At the r²SCAN level, Ga₆Mn₅ (space group #12) shows an atomic volume of 15 Å³/atom. According to r²SCAN, ordered Rb₁.₅Na₀.₅ZnF₄ (space group #164) has an atomic volume of 17 Å³/atom. At the r²SCAN level, Al₃AgGd₂ (space group #166) shows an atomic volume of 21 Å³/atom. At the r²SCAN level, Ni₁₂Tm₂P₇ (space group #174) shows an atomic volume of 12 Å³/atom. At the r²SCAN level, Al₂Cu₂PdCoTi₂ (space group #115) shows an atomic volume of 14 Å³/atom. At the r²SCAN level, PbNaBrF₂ (space group #99) shows an atomic volume of 23 Å³/atom. According to r²SCAN, W₂CuLuO₈ (space group #13) has an atomic volume of 12 Å³/atom. In experiments on it, the volume is 12.02 Å³/atom (diffraction). At the r²SCAN level, BaLa2Zn (space group P4/mmm) shows an atomic volume of 38 Å³/atom. According to r2SCAN+rVV10, AgRb₅O₂S (space group #123) has an atomic volume of 31 Å³/atom. According to r²SCAN, Rh₂SrSiP (space group #107) has an atomic volume of 18 Å³/atom. According to r²SCAN, Bi₂MgSc₆ (space group #189) has an atomic volume of 25 Å³/atom. At the r²SCAN level, Ti₃AsN₂ (space group #194) shows an atomic volume of 12 Å³/atom. According to r²SCAN, Ba2UN3 (space group Cmme) has an atomic volume of 21 Å³/atom. According to r2SCAN+rVV10, NpAc₂Rb₃Se₆ (space group #12) has an atomic volume of 35 Å³/atom. At the r²SCAN level, TlIO4 (space group I41/a) shows an atomic volume of 18 Å³/atom. At the r²SCAN level, Ga₂La₅As (space group #140) shows an atomic volume of 29 Å³/atom. At the r2SCAN+rVV10 level, GaInS₃ (space group #12) shows an atomic volume of 23 Å³/atom. According to r2SCAN+rVV10, C₁₂H₃₂Se₂Si₄ (space group #2) has an atomic volume of 10 Å³/atom. According to r2SCAN+rVV10, Fr₃IBr₂ (space group #164) has an atomic volume of 53 Å³/atom. At the r²SCAN level, InPdHfMg (space group #216) shows an atomic volume of 19 Å³/atom. According to r2SCAN+rVV10, PrTlP₂Se₆ (space group #14) has an atomic volume of 27 Å³/atom. According to r²SCAN, Al₂Ag (space group #156) has an atomic volume of 16 Å³/atom. At the r²SCAN level, Li₂SbAsS₄ (space group #74) shows an atomic volume of 19 Å³/atom. At the r²SCAN level, CrPd9Au2 (space group P4/mmm) shows an atomic volume of 15 Å³/atom. According to r²SCAN, RhPTe (space group #198) has an atomic volume of 19 Å³/atom. At the r2SCAN+U level, WCrCa₂O₆ (space group #2) shows an atomic volume of 11 Å³/atom. At the r²SCAN level, Ag5Al (space group P2/m) shows an atomic volume of 17 Å³/atom. According to r²SCAN, NiMoSrP₂ (space group #119) has an atomic volume of 19 Å³/atom. At the r2SCAN+rVV10 level, InPbI₂Cl (space group #63) shows an atomic volume of 37 Å³/atom. According to r²SCAN, LuCu4Al (space group Cmmm) has an atomic volume of 15 Å³/atom. At the r²SCAN level, Sr2CoRu3Si4 (space group P-4m2) shows an atomic volume of 18 Å³/atom. According to r2SCAN+U, AmV(PO4)2 (space group C2/m) has an atomic volume of 12 Å³/atom.